Computed values

In experiments on SrTiO3 (perovskite, Pm-3m) at ambient pressure, the smallest direct gap is 3.75 eV (ellipsometry). cubic SrTiO3 in Pm-3m (at 2 GPa) was studied in PBE0, where its computed direct band gap equals 4.449 eV. Experimentally, unstrained ZrS3 (P21/m) has a highest zone-centre phonon of 530 cm⁻¹ (298 K, Ag mode, Raman). Within rVV10, ZrS3 in P21/m (+1% biaxial strain in the (001) plane) (remark: without LO-TO splitting) is found to have a highest Γ-point phonon frequency of 500 cm-1. Ni2Pd in I4/mmm (ferromagnetic (100) planes stacked antiferromagnetically) was studied in PBE, where its volume per atom equals 12.4 Å^3/atom. Rb3Ge3Br2ClI6 in Cm was studied in PBEsol, where its shortest bond length from Br to its first coordination sphere equals 2.527 Å and its largest Br–ligand distance in the first coordination shell equals 2.552 Å. Within MACE-MPA-0+D3(BJ) (machine-learned potential), ZrHfO4 in P21/c (-1.5% uniaxial strain along [001]) is found to have a strain energy E_s of 1.509 meV per atom and a longitudinal stress in uniaxial tension (+) or compression (−) of -2.454 GPa. Within PBE, an ultrathin sheet of Cd2SSe is found to have a mean in-plane stiffness (2D Young's modulus) of 56.49 N/m. Within PET-OMAD-S (machine-learned potential), RuW3 in P2/m is found to have a volume per atom of 15.2 Å^3/atom. Within LDA, MoMgPb2O6 in I4/m is found to have a volume per atom of 12.2 Å^3/atom. BiInAg in Imm2 (-1% strain applied along the [010] axis) was studied in PBEsol, where its electronic density of states near the Fermi level (within about 0.2 eV) equals 0.437 states/eV per atom, its average Fermi velocity equals 9.376 10⁵ m/s and its longitudinal stress in uniaxial tension (+) or compression (−) equals -0.277 GPa. Within PBEsol, BiSbSTe2 in Pm (remark: doubtful: the gap is so narrow that the bands may be inverted) is found to have a directional harmonic mean hole mass ⟨1/m_h*⟩⁻¹ of 0.107 m_0. LaNaS2 in R-3m was studied in SevenNet-0+D3(BJ) (machine-learned potential), where its ΔH_f equals -1.98 eV per atom. Within PBE, delafossite CoPtO2 (biaxially strained by -2.25% in the (0001) plane, cell otherwise fixed) is found to have an average nearest-neighbor distance of 1.916 Å, a shortest bond length from Co to its first coordination sphere of 1.889 Å and a largest Co–ligand distance in the first coordination shell of 1.889 Å.